r²SCAN+rVV10 gives Ba3La5Ga12 [P-6m2] a volume per atom of 28.3 Å³/atom.
r²SCAN predicts that WMoB [Fmmm] has a volume per atom of 12.2 Å³/atom.
HSE06+D3 gives γ-CuI [F-43m] a volume per atom of 26.5 Å³/atom. As measured, it has a volume of 27.74 Å³/atom (diffraction).
HSE06+D3 predicts that GaNHF [P-3m1] has a volume per atom of 11.6 Å³/atom.
r²SCAN gives CsCuThSe3 [Cmcm] a volume per atom of 31.1 Å³/atom.
r²SCAN predicts that Y7NiPd2H [Cmc21] has a volume per atom of 24.2 Å³/atom.
r²SCAN+rVV10 predicts that WS3 [Amm2] has a volume per atom of 28.6 Å³/atom.
r²SCAN gives ThCo5P3H [Cmcm] a volume per atom of 11.8 Å³/atom.
r²SCAN gives Mg13Cd4In2Te18 [Pmm2] a volume per atom of 34.2 Å³/atom.
r²SCAN predicts that MnFe5Al4 [Pmmm] has a volume per atom of 12.8 Å³/atom.
r²SCAN gives Ti2O [Fd-3m] a volume per atom of 12.2 Å³/atom.
r²SCAN predicts that CoAsP [P21/c] has a volume per atom of 14.1 Å³/atom.